{"compound": "AlB2-type VB2", "space_group": "P6/mmm, No. 191", "method": "DFT-r2SCAN", "density of states within about 0.4 eV of the Fermi level [states/eV per atom]": 0.372, "Drude plasma energy (mean over directions) [eV]": 6.154, "Drude plasma energy (in the basal plane) [eV]": 5.792, "Drude plasma energy (along c) [eV]": 6.819, "resistivity times mean free path, ρλ (mean over directions) [10⁻¹⁶ Ω m²]": 7.231, "resistivity times mean free path, ρλ (in the basal plane) [10⁻¹⁶ Ω m²]": 7.932}
{"compound": "tetragonal FeNi2Cu", "space_group": "P4/mmm, No. 123", "system": "on the lattice of FePd2Cu", "method": "DFT-HSE06", "magnetic moment [μB per atom]": 1.2}
{"compound": "SrAu2P", "space_group": "I-4m2", "method": "DFT-r2SCAN", "phonon-limited resistivity at 300 K [μΩ cm]": 145}
{"compound": "monoclinic Cs3RbAu2P2", "space_group": "Pm, No. 6", "system": "+3% biaxial strain in the (001) plane", "method": "DFT-HSE06", "calculated smallest direct gap [eV]": 1.463}
{"compound": "hexagonal HfTaB4", "space_group": "P6/mmm, No. 191", "method": "PET-OMAD-S (machine-learned potential)", "volume [Å³ per atom]": 9}
{"compound": "tetragonal CaMgAu2Ga", "space_group": "I-4m2, No. 119", "method": "DFT-PBEsol", "phonon-limited resistivity at 300 K [μΩ cm]": 15}
{"compound": "cubic Hf2MoFe", "space_group": "Fm-3m, No. 225", "method": "DFT-PBEsol", "remark": "without LO-TO splitting", "highest zone-center phonon [cm⁻¹]": 191}
{"compound": "tetragonal Li2O", "space_group": "P4_2/mnm, No. 136", "system": "-3.6% biaxial strain in the (110) plane", "method": "DFT-PBEsol", "energy relative to the unstrained cell [meV/atom]": 18.28, "mean in-plane stress, positive in tension [GPa]": -8.589}
{"compound": "trigonal Ba2SCl2", "space_group": "P-3m1, No. 164", "method": "rVV10", "shear modulus (Hill average) [GPa]": 14.72, "Young's modulus (Hill average) [GPa]": 38.97, "elastic constant C11 [GPa]": 56.55, "elastic constant C12 [GPa]": 32.00, "elastic constant C13 [GPa]": 29.42}
{"compound": "tetragonal Ru3ZnSiGe", "space_group": "I4/mmm, No. 139", "method": "DFT-r2SCAN", "remark": "doubtful: the cell and its end members may not have kept one structure", "energy of mixing from Ru3ZnSi2 and Ru3ZnGe2 in the P4/mmm structure [meV/atom]": 15.55}
{"compound": "rhombohedral In2ScAlAs4", "space_group": "R3m, No. 160", "method": "PET-OMAD-S (machine-learned potential)", "remark": "without LO-TO splitting", "highest zone-center phonon [cm⁻¹]": 350}
{"compound": "Rb2OsO2F4", "space_group": "C2/m", "method": "DFT-r2SCAN", "volume [Å³ per atom]": 16}
{"compound": "triclinic ZnInGaSe2STe", "space_group": "P1, No. 1", "method": "PET-OMAD-S+D3(BJ) (machine-learned potential)", "volume [Å³ per atom]": 25}
{"compound": "orthorhombic Sr2AgSi", "space_group": "Amm2, No. 38", "method": "DFT-HSE06", "calculated band gap [eV]": 0.0}
{"compound": "monoclinic SnHf2SiO8", "space_group": "C2/m, No. 12", "method": "DFT-PBEsol", "long-wavelength refractive index (mean over directions)": 2.116}
{"compound": "monoclinic KTl2InF4", "space_group": "Pm, No. 6", "method": "PET-MAD-S 1.6 (machine-learned potential)", "formation energy [eV per atom]": -2.2}
{"compound": "Mg4Al", "space_group": "Immm", "method": "DFT-r2SCAN", "elastic Debye temperature [K]": 454.2}
{"compound": "tetragonal PbO2", "space_group": "I4_1/amd, No. 141", "method": "DFT-PBEsol", "lowest optical phonon at the zone centre (negative if imaginary) [cm⁻¹]": 86.54}
{"compound": "wurtzite CdSe", "space_group": "P6_3mc, No. 186", "method": "DFT-r2SCAN", "highest zone-centre vibration of the computed cell [cm⁻¹]": 183.9}
{"compound": "trigonal ordered Mg0.25Zn0.75Te", "space_group": "P3m1, No. 156", "method": "DFT-HSE06", "calculated band gap [eV]": 2.2, "lab value": "Mg0.25Zn0.75Te (alloy, F-43m): band gap = 2.4 eV (UV-vis-NIR transmittance)"}
{"compound": "orthorhombic ordered W0.375Mo0.625", "space_group": "Fmmm, No. 69", "method": "DFT-r2SCAN", "formation energy [eV per atom]": 0.0}
{"compound": "tetragonal In2Sc2Zr", "space_group": "I4/mmm, No. 139", "method": "DFT-PBEsol", "density of states within about 0.2 eV of the Fermi level [states/eV per atom]": 1.053, "Drude plasma energy (mean over directions) [eV]": 3.947, "Drude plasma energy (in the basal plane) [eV]": 4.563, "Drude plasma energy (along c) [eV]": 2.259, "resistivity times mean free path, ρλ (mean over directions) [10⁻¹⁶ Ω m²]": 12.27, "resistivity times mean free path, ρλ (in the basal plane) [10⁻¹⁶ Ω m²]": 9.463}
{"compound": "trigonal HfZrTiS6", "space_group": "P3m1, No. 156", "system": "+0.75% uniaxial strain along [11-20]", "method": "r²SCAN+D3(BJ)", "remark": "doubtful; without LO-TO splitting", "highest zone-center phonon [cm⁻¹]": 367}
{"compound": "cubic Mn4Co4BiSb3", "space_group": "P-43m, No. 215", "method": "PET-OMat-S (machine-learned potential)", "volume [Å³ per atom]": 17}
{"compound": "cubic Ag4HF3", "space_group": "Pm-3m, No. 221", "method": "DFT-r2SCAN", "lowest optical phonon at the zone centre (negative if imaginary) [cm⁻¹]": -214.9, "birefringence (extraordinary less ordinary index)": 0.000}
{"compound": "SrScInSnO6", "space_group": "R3", "method": "DFT-PBEsol", "formation energy [eV per atom]": -2.4}
{"compound": "tetragonal PtMn", "space_group": "P4/mmm, No. 123", "system": "-1.6% uniaxial strain along [001]", "method": "PBEsol+DMFT", "largest lasting moment of a d shell in the paramagnet [μB]": 3.938, "largest instantaneous moment of a d shell [μB]": 4.041}
{"compound": "Cu2O", "space_group": "Fd-3m", "method": "r²SCAN+rVV10", "calculated smallest direct gap [eV]": 1.247, "lab value": "Cu2O (Pn-3m): band gap = 2.17 eV (0 K)"}
{"compound": "tetragonal Mg2CdZnO4", "space_group": "P4mm, No. 99", "method": "BLYP", "lowest optical phonon at the zone centre (negative if imaginary) [cm⁻¹]": 75.11}
{"compound": "ReAlPb", "space_group": "P4/nmm", "method": "DFT-r2SCAN", "density [g/cm³]": 11.97, "mean distance to the nearest neighbour [Å]": 2.730, "lattice constant a [Å]": 3.257, "lattice constant c [Å]": 10.99, "mean distance from the Pb site to its 10 nearest neighbours [Å]": 3.207}
{"compound": "monoclinic ordered HfTe1.5Se0.5", "space_group": "Cm, No. 8", "method": "HSE06+D3(BJ)", "remark": "doubtful: it includes the strain energy of another functional's geometry", "formation energy [eV per atom]": -1.1}
{"compound": "tetragonal CuGeP2", "space_group": "I-42d, No. 122", "system": "+2% biaxial strain in the (001) plane, other dimensions held", "method": "TASK", "calculated band gap [eV]": 0.0}